Crystal, Space group, Case, Functional, Volume [Å³ per atom], measured
Ag₄In₄Se₅S₃, #1, -1% (001) biaxial strain, HSE06, 26.7, -
B2 CaCd, #221, -, LDA, 24.9, -
LaYSbBi, #160, uniaxially strained by -2% along [112̄0], HSE06, 32.7, -
Cr₁₀FeCo, #139, -, SevenNet-0 (machine-learned potential), 11.6, -
Mg₂Cu₃SbO₆, #167, -1.6% (101̄0) biaxial strain, r2SCAN, 11.6, -
TaTiIr₁₀, #47, +1% (001) biaxial strain, r2SCAN, 14.7, -
Cr, #229, -, HSE06, 11.1, volume 11.99 Å³/atom (diffraction)
Co₄NiCu₅, #8, -, PET-OMat-S (machine-learned potential), 11.3, -
ordered Mg₀.₇₅Hg₀.₂₅Se, #25, -, mBEEF, 27.0, -
Mn₂CoPd₉, #123, -, BEEF-vdW, 15.3, -
TiMo2SiN2, P4mm, -, PBEsol, 11.8, -
LiAgCrO₄, #82, -, PET-MAD-S 1.6 (machine-learned potential), 14.7, -